First-principles data

Q: What does HSEsol give for monoclinic TiHfO4 [P2/c, No. 13]?
A: The enthalpy of formation is -3.50 eV per atom.
Measurements on TiHfO4 (orthorhombic alpha-PbO2 type, disordered, Pbcn) find a formation enthalpy of -2034 kJ/mol (powder, 298 K, oxide-melt solution calorimetry with tabulated oxide enthalpies).

Task: estimate the r²SCAN+rVV10 result for cubic Cd2HgPt [Fm-3m, No. 225].
Answer: enthalpy of formation -0.14 eV per atom

Q: What does r²SCAN+rVV10 give for orthorhombic GaSeI [Pca2_1, No. 29]?
A: The enthalpy of formation is -0.64 eV per atom.

Task: estimate the r²SCAN result for CoOsSiP7 [Pc].
Answer: enthalpy of formation -0.37 eV per atom

Task: estimate the r²SCAN result for orthorhombic SnCs2S3 [Cmcm, No. 63].
Answer: enthalpy of formation -1.11 eV per atom

Q: What does r²SCAN give for trigonal Ir2CuO6 [P321, No. 150]?
A: The enthalpy of formation is -0.77 eV per atom.

Task: estimate the r²SCAN result for trigonal Ta2Ca4O9 [P-3c1, No. 165].
Answer: enthalpy of formation -3.33 eV per atom

Q: What does LAK give for trigonal Ca46Sr24Na3P47 [P31m, No. 157]?
A: The enthalpy of formation is -1.26 eV per atom.

Q: What does HSE06+D3 give for tetragonal InHg2AgTe4 [I-42m, No. 121]?
A: The enthalpy of formation is -0.25 eV per atom.

Q: What does r²SCAN+rVV10 give for monoclinic PdGaGe2Ir2Te3 [P2_1/c, No. 14]?
A: The enthalpy of formation is -0.45 eV per atom.

Task: estimate the HSE06 result for orthorhombic Sn2NaKO2F6 [Pnma, No. 62].
Answer: enthalpy of formation -2.47 eV per atom

Task: estimate the r²SCAN result for TmRu2Si2 [I4/mmm].
Answer: enthalpy of formation -0.97 eV per atom

Task: estimate the r²SCAN result for orthorhombic SnAl3MgN5 [C222_1, No. 20].
Answer: enthalpy of formation -1.12 eV per atom

Task: estimate the r²SCAN result for rhombohedral Mo6ThTe8 [R-3, No. 148].
Answer: enthalpy of formation -0.45 eV per atom

Q: What does r²SCAN give for orthorhombic Be2Ni5Ta [Cmmm, No. 65]?
A: The enthalpy of formation is -0.14 eV per atom.

Q: What does r²SCAN+rVV10 give for tetragonal Zr6KTe2 [I4/mmm, No. 139]?
A: The enthalpy of formation is -0.53 eV per atom.

Task: estimate the r²SCAN result for Fe3Co4Al [P4/mmm].
Answer: enthalpy of formation -0.31 eV per atom

Task: estimate the LDA result for hexagonal Hf2ScAuN2 [P6_3/mmc, No. 194].
Answer: enthalpy of formation -1.64 eV per atom

Q: What does r²SCAN give for trigonal ZrCaSb2 [P-3m1, No. 164]?
A: The enthalpy of formation is -0.97 eV per atom.

Task: estimate the r²SCAN result for hexagonal WNbC2 [P6_3/mmc, No. 194].
Answer: enthalpy of formation -0.23 eV per atom

Task: estimate the r²SCAN+rVV10 result for triclinic Al16Zn8Li16Se39 [P1, No. 1].
Answer: enthalpy of formation -1.12 eV per atom

Task: estimate the r²SCAN result for monoclinic HfAgRbTe2S [P2_1/m, No. 11].
Answer: enthalpy of formation -1.12 eV per atom

Task: estimate the HSE06+D3 result for rhombohedral ZnCdTeSe [R3m, No. 160].
Answer: enthalpy of formation -0.62 eV per atom

Task: estimate the r²SCAN result for trigonal ZnCu6Ni8 [P-3m1, No. 164].
Answer: enthalpy of formation 0.00 eV per atom